Simulation summary

When AlGaN2 (space group P3m1) (P3m1 order with 38% unlike pairs) is calculated with PET-OMAD-S (machine-learned potential), the formation enthalpy is -1.0 eV per atom. When SnMnBa2O6 (space group P-3m1) (+1% uniaxial strain along [0001]) is calculated with PBE, the calculated bandgap is 1.6 eV. When HfCo2 (space group Fd-3m) is calculated with PBEsol (remark: doubtful), the magnetization M is 0.3 μB per atom. We ran MACE-MPA-0 (machine-learned potential) on ZnCdBeSe3 (space group P3m1) and found that its average volume per atom is 24 A^3/atom. When Y2GeSiO7 (space group C2/m) (-3% uniaxial strain along [100]) is calculated with PBEsol, the maximum distance from Ge to its first-shell neighbors is 1.751 Å and the average strain perpendicular to the loading direction is 1.299 %. When TiHfSr2O6 (space group P4/mmm) is calculated with r²SCAN0 (remark: doubtful: it includes the strain energy of another functional's geometry), the configurational energy (Pmm2 ordering taken as zero) is -1.187 meV per atom. When PdTiSi2 (space group Pmn21) is calculated with PBE, the maximum distance from Ti to its first-shell neighbors is 3.354 Å. When CoFeB2 (space group Amm2) is calculated with PBE, the formation enthalpy is -0.4 eV per atom. When AlGaO3 (alloy, R-3c) is measured, the band gap is 6.45 eV (film, XPS energy-loss onset). When AlGaO3 (space group R3) is calculated with HSE06@PBE, the calculated bandgap is 5.4 eV. Experiment gives unstrained SiO2 (high quartz (hexagonal, called α in source), P6222) a density of 2.533 g/cm³ (high-temperature form). Experiment gives unstrained SiO2 (β-quartz, P6222) a = 4.999, c = 5.459 Å. We ran PBE on β-quartz SiO2 (-1% uniaxial strain along [11-20]) and found that its cell parameter along the c axis is 5.617 Å, its density is 2.380 g/cm^3, its mean nearest-neighbour distance is 1.622 Å, its shortest Si nearest-neighbour distance is 1.621 Å, its maximum distance from Si to its first-shell neighbors is 1.623 Å and its average strain perpendicular to the loading direction is 0.324 %. When InSc2Al2N5 (space group C2/m) is calculated with LDA, the calculated smallest direct gap is 1.502 eV. When InN (space group F-43m) (+3% biaxial strain in the (111) plane) is calculated with WC, the minimum optical phonon frequency ω_min at the Γ point (imaginary modes negative) is 416.7 cm-1. We ran PBEsol+D3 on rock-salt SiC (+3% biaxial strain in the (001) plane) and found that its density of states within about 0.2 eV of the Fermi energy is 0.150 states/eV per atom, its mean Fermi velocity ⟨vF⟩ is 5.389 10⁵ m/s, its total energy per atom referenced to zero strain is 19.44 meV per atom and its ⟨σ∥⟩ (tension positive) is 11.74 GPa. In experiments on LaS (Fm-3m), the Debye temperature is 276 K (NaCl type, calorimetric, from specific heat at helium temperatures). When rock-salt LaS (space group Fm-3m) is calculated with PBEsol, the second-order elastic constant C44 is 22.85 GPa, the ν_VRH is 0.294, the polycrystalline longitudinal elastic wave velocity vl is 5.048 km/s, the transverse acoustic velocity vT in polycrystalline form is 2.724 km/s and the ΘD (elastic) is 311.8 K. As measured, InP (F-43m) has a highest zone-centre phonon of 304 cm⁻¹ (at room temperature, by Raman scattering, on a single crystal). We ran PBE on wurtzite InP (+1.6% uniaxial strain along [1-100]) (remark: without LO-TO splitting) and found that its maximum zone-center phonon frequency (no LO-TO splitting) is 314 cm-1. We ran PET-OMat-S (machine-learned potential) on NbMg14Ca (space group P-6m2) (+1.6% biaxial strain in the (0001) plane) and found that its average volume per atom is 24 A^3/atom.